Benchmark for C8H8Cl2CoN4 (I4122)

Volume: calculated: r2SCAN+rVV10 11.38 Å³/atom | experiment: 11.93 Å³/atom (293 K, diffraction)